Simulation summary

orthorhombic barium titanium oxide BaTiO$_3$ (space group #38), +2.4% biaxial strain parallel to (001) by HSEsol => theoretical band gap 3.51 eV [measured: BaTiO3 (P4mm): band gap = 3.3 eV (n-type)]
tetragonal ordered Mg$_{0.5}$Zn$_{0.5}$O (space group #115), under 4 GPa by DFT (PBEsol) => volume per atom 11.5 Å³ per atom
tetragonal gold copper indium antimonide Au$_2$Cu$_2$InSb (space group #107) by r2SCAN meta-GGA => E$_{form}$ -0.09 eV atom⁻¹
tetragonal intermetallic Ru$_2$PtNi (space group #99), -1.2% biaxial strain parallel to (001) by DFT (PBE) => density of states within about 0.2 eV of the Fermi energy 1.202 states/eV per atom, average band velocity magnitude at E$_F$ 3.788 10⁵ m/s, strain energy E$_s$ 5.223 meV per atom, direction-averaged in-plane stress σ$_{ip}$ (positive for tension) -5.238 GPa
hexagonal HfSiO$_4$ (space group #187), +2% biaxial strain parallel to (10-10) by r2SCAN meta-GGA (remark: without LO-TO splitting) => ω$_{max}$(Γ) 1158 cm⁻¹ [measured: unstrained HfSiO4 (I41/amd): highest zone-centre phonon = 1022 cm⁻¹ (powder, Raman spectroscopy)]
rhombohedral HgZnSSe (space group #160) by HSE06@PBE => theoretical band gap 1.05 eV
rhombohedral LaAlO$_3$ by optB88-vdW => m$_e$* 0.85 m0
tetragonal platinum zirconium phosphide PtZrP$_2$ (space group #129) by DFT (PBE) (remark: without LO-TO splitting) => ω$_{max}$(Γ) 328 cm⁻¹
barium monoferrite (BaFe$_2$S$_4$) (space group #87), +2.4% biaxial strain parallel to (001) by r2SCAN meta-GGA => magnetic moment per atom 0.00 μB/atom
monoclinic Pb$_2$P$_2$O$_7$ (space group #14), (001) biaxial strain, ε$_∥$ = +4.5%, ε$_⊥$ = 0 by DFT (PBEsol) => theoretical minimum direct energy gap 3.949 eV
orthorhombic intermetallic Pt$_3$Zn$_3$Sn$_2$ (space group #25), +2% biaxial strain parallel to (010) by DFT (PBEsol) (remark: doubtful) => strain energy E$_s$ 7.058 meV per atom
orthorhombic ordered Hf$_{0.25}$Zr$_{0.75}$Si (space group #59), fixed HfTi$_3$Si$_4$ cell by optB88-vdW => density of states within about 0.4 eV of the Fermi energy 0.423 states/eV per atom
HgGaTe2 (space group R-3m), on the lattice of InGaTe2 by RPBE => theoretical band gap 0.00 eV
orthorhombic molybdenum boride MoB$_4$ (space group #71), +2% biaxial strain parallel to (001) by DFT-LDA => density of states within about 0.2 eV of the Fermi energy 0.097 states/eV per atom
half-Heusler TiPtGe (space group F-43m), +1.6% biaxial strain in the (001) plane by DFT (PBEsol) => theoretical minimum direct energy gap 1.671 eV
orthorhombic indium selenide In$_4$Se$_3$ (space group #58) by DFT (PBEsol) => cell length a 12.28 Å, b 14.86 Å, c-axis lattice parameter 4.146 Å, ρ 6.112 g cm⁻³, mean nearest-neighbour (NN) spacing 2.720 Å, minimum first-shell coordination distance d$_{min}$ of Se 2.643 Å [measured: a = 15.297, b = 12.308, c = 4.081 Å (orthorhombic layered, X-ray diffraction, on the paper's own axes)]
hexagonal tungsten carbide WC (space group #186) by r2SCAN meta-GGA => E$_{form}$ 0.41 eV atom⁻¹ [measured: WC (P-6m2): formation enthalpy = -38.09 kJ/mol (298 K)]
trigonal InGaNAs (space group #156) by PET-MAD-S 1.6+D3(BJ) (machine-learned potential) => lowest q = 0 optical phonon frequency ν$_{opt}$ (minus sign if imaginary) 32.13 cm⁻¹
GeSi2N4 (space group R3m), at 16 GPa by r2SCAN meta-GGA => m$_e$* 0.36 m0
Cd7S6Se (space group R3m), -0.5% biaxial strain in the (0001) plane by DFT (PBE) => m$_e$* 0.10 m0
zinc blende PbTe (space group #216) by PET-MAD-S 1.6 (machine-learned potential) => E − E$_{rocksalt}$ 264.7 meV per atom
rhombohedral ZrSeTe (space group #160), fixed MoSeTe cell by DFT (PBE) => density of states within about 0.2 eV of the Fermi energy 0.838 states/eV per atom, average band velocity magnitude at E$_F$ 3.267 10⁵ m/s
rhombohedral ordered Sc$_{0.8}$Al$_{0.2}$N (space group #166), uniaxial [11-20] strain of -1.5% by DFT (PBE) => cell length a 3.141 Å, c-axis lattice parameter 38.41 Å, ρ 4.245 g cm⁻³, mean nearest-neighbour (NN) spacing 2.192 Å, minimum first-shell coordination distance d$_{min}$ of Al 2.111 Å, longest Al bond length in the first coordination shell 2.169 Å
tetragonal lead calcium copper selenide PbCaCu$_2$Se$_4$ (space group #123) by DFT (PBE) => volume per atom 24.0 Å³ per atom